crystal & symmetry & case & functional & remark & result & observed \\
\hline
Cd3S4Sn & P4/mmm, No. 123 & - & GGA-PBEsol & - & electronic density of states near the Fermi level (within about 0.2 eV) 0.120 states/eV per atom; VRH shear modulus G 34.27 GPa; VRH Young's modulus 89.43 GPa; second-order elastic constant C11 114.8 GPa; second-order elastic constant C12 65.99 GPa; second-order elastic constant C13 44.99 GPa & - \\
A15 Mo3Ga & Pm-3n & - & GGA-PBEsol & - & ρ_calc 10.02 g/cm³; mean NN distance 2.528 Å; lattice parameter a 4.912 Å; mean Ga-site bond distance (CN = 12) 2.746 Å & a = 4.945 Å (A15) \\
Au3CsTe2 & P-3m1, No. 164 & at the lattice parameters of CsAu3Se2 & GGA-PBEsol & - & hole effective mass m_h* harmonically averaged over directions 0.314 m0 & - \\
rhombohedral elemental antimony & - & (0001) biaxial strain, ε_∥ = +2%, ε_⊥ = 0 & r²SCAN & doubtful: the k-mesh, or the interpolation on it, may be too coarse & electronic density of states near the Fermi level (within about 0.2 eV) 0.054 states/eV per atom & - \\
NiAsS (nickel sulfarsenide) & P213, No. 198 & - & PET-OMAD-S (machine-learned potential) & - & bulk elastic modulus 119 GPa & - \\
AgZnP & F-43m & - & PET-MAD-S 1.6 (machine-learned potential) & - & second-order elastic constant C11 109.1 GPa; second-order elastic constant C12 70.08 GPa; second-order elastic constant C44 -2.70 GPa & - \\
LaAlGe & I41md & +2.4% biaxial strain in the (001) plane & GGA-PBEsol & doubtful & ab-plane electron-phonon resistivity at room temperature 46.02 uOhm cm; 300 K lattice-scattering resistivity along c 74.63 uOhm cm; EPC constant λ 0.119; electron mean free path at room temperature 15.37 nm & unstrained LaAlGe (body-centred tetragonal, LaPtSi type, I41md): resistivity 68 μΩ cm (single crystal, 300 K) \\
MoRuSi & F-43m, No. 216 & - & LDA & - & minimum optical phonon frequency ω_min at the Γ point (imaginary modes negative) 235.3 cm⁻¹ & - \\